DFT-PBEsol gives beryllium (Be) (P63/mmc) an atomic volume of 7.9 A^3/atom. Experiment gives it a volume of 8.11 Å³/atom (diffraction).
PBE+U gives barium orthovanadate (Ba3V2O8) (R-3m) an atomic volume of 16.5 A^3/atom. Experiment gives it a volume of 15.79 Å³/atom (diffraction).
DFT (LDA) predicts that ordered Sn0.25Ge0.75Se0.5Te0.5 (Pm) (remark: doubtful: it includes the strain energy of another functional's geometry) has a ΔEf of -0.15 eV atom⁻¹.
DFT-PBEsol gives CaLa2FeO6 (R-3) a density ρ of 6.181 g cm⁻³, an average nearest-neighbour interatomic distance of 2.019 Å, an a-axis length of 5.752 Å, a unit-cell edge length c of 13.21 Å and an average Ca-site bond length (6 nearest neighbors) of 2.231 Å.
PET-OMAD-S (machine-learned potential) predicts that Sn2Si4CGe5 (P1) (+1.5% shear strain between [001] and [010]) has a strain energy per atom of 0.690 meV/atom and a shearing stress (τ) of 0.664 GPa.
DFT-PBE predicts that Nb3Si (I-4) (-2.25% biaxial strain in the (001) plane) has a strain along the (001) plane normal of 2.096 %.
PBE+U gives Ba2SrMn6O15 (C2/m) a total magnetic moment per atom of 0.75 μB per atom.
PET-OMat-S (machine-learned potential) gives ordered Ga0.5Al0.5As (Cm) (+1% biaxial strain in the (001) plane) an atomic volume of 24.0 A^3/atom.
DFT (LDA) gives ordered Ga0.5Al0.5As0.5Sb0.5 (Pmm2) (-2% biaxial strain in the (001) plane) (remark: doubtful: the gap is so narrow that the bands may be crossed or inverted) a theoretical minimum direct band gap of 0.401 eV.
DFT (LDA) gives SbB3N4 (C2/m) a DOS near EF (about ±0.4 eV) of 0.111 states/eV per atom.
PBE+D3(BJ) gives a sheet of Sb4S3Te3 (+0.5% biaxial strain in its plane) a conduction-band effective mass of 0.15 m_e.
PET-OMat-S (machine-learned potential) gives TaWCo6 (P-6m2) (-0.75% biaxial strain in the (11-20) plane) an atomic volume of 11.6 A^3/atom.
DFT-PBE predicts that SrIn2Si2 (I4/mmm) has a bulk modulus K of 47 GPa.
GLLB-SC gives ordered Na0.5Li0.5Ta0.5Nb0.5O3 (R3) (+3.6% biaxial strain in the (0001) plane, other dimensions held) a theoretical minimum direct band gap of 5.373 eV.
DFT (LDA) gives Zr2CN (Imma) (remark: doubtful: it includes the strain energy of another functional's geometry) a total-energy difference E − E(ordered R-3m) of -1.858 meV/atom.
DFT-PBEsol gives HfVO4 (Pc) (-1.5% biaxial strain in the (010) plane) a total magnetic moment per atom of 0.17 μB per atom.
HSE06@PBE gives PbHgS2 (P3m1) a theoretical VBM–CBM gap of 1.31 eV.
DFT-PBE gives Au2Cu2In3Sn (Pmm2) (+1% biaxial strain in the (001) plane) a DOS near EF (about ±0.2 eV) of 0.342 states/eV per atom, a strain energy per atom of 1.017 meV/atom and a mean in-plane normal stress in the tension-positive convention of 0.804 GPa.
PBE+D3(BJ) gives AlB5N6 (R32) (+1.6% uniaxial strain along [11-20], other dimensions held) a harmonic mean of the directional hole effective masses of 1.013 m_e, a strain energy per atom of 5.412 meV/atom and a uniaxial normal stress (compression negative) of 11.56 GPa.
PET-MAD-S 1.6+D3(BJ) (machine-learned potential) predicts that Sc5InN6 (C2/m) has a bulk modulus K of 199 GPa.
DFT-PBE predicts that ScRe6Ge6 (P6/mmm) has a ΔEf of 0.12 eV atom⁻¹.
vdW-DF-C09 gives 21R-SiC (R3m) a harmonic mean of the directional hole effective masses of 0.625 m_e. In experiments on SiC (6H, P63mc), the hole mass is 1 m_e.
DFT-PBE predicts that InAuS3 (C2/c) has a harmonic mean of the directional hole effective masses of 1.917 m_e.
PET-MAD-S 1.6 (machine-learned potential) gives TiNiSi4 (F222) (at 20 GPa) an atomic volume of 11.6 A^3/atom.
DFT-PBE predicts that PNbS4 (I-4) (+2% biaxial strain in the (001) plane) (remark: without LO-TO splitting) has a maximum zone-center phonon frequency (no LO-TO splitting) of 413 1/cm.
DFT (LDA) gives Hg6S2SeTe3 (Cm) (+1% biaxial strain in the (001) plane) an atomic volume of 29.8 A^3/atom.
GW (G0W0 from LDA) gives 1T-HfS2 (P-3m1) a theoretical minimum direct band gap of 2.878 eV.
DFT-PBEsol gives Mn2Fe2N (Cmmm) (-2.25% uniaxial strain along [001]) an a-axis length of 5.678 Å, a cell parameter along the b axis of 6.510 Å, a unit-cell edge length c of 2.692 Å, a density ρ of 7.863 g cm⁻³, an average nearest-neighbour interatomic distance of 1.872 Å and a shortest Mn nearest-neighbour distance of 1.928 Å.
CHGNet 0.3.0 (machine-learned potential) predicts that lithium hexafluorozirconate (Li2ZrF6) (P-31m) (-1% biaxial strain in the (0001) plane) has an atomic volume of 11.6 A^3/atom. When unstrained Li2ZrF6 (P-31m) is measured, the volume is 11.09 Å³/atom (diffraction).
HSE06@PBE predicts that ordered Ba0.5Ca0.5ZrO3 (P4/mmm) has a theoretical minimum direct band gap of 5.515 eV.
HSE06@PBE predicts that cubic perovskite LAO (-2% biaxial strain in the (111) plane) has a theoretical VBM–CBM gap of 5.18 eV. When unstrained LaAlO3 (R-3c) is measured, the band gap is 5.6 eV (single crystal, optical measurement).
PBE0 gives M'-yttrium tantalate a theoretical VBM–CBM gap of 6.41 eV. Measurements on it find an optical gap of 5.1 eV (at an unstated temperature, from absorption and luminescence, on a powder).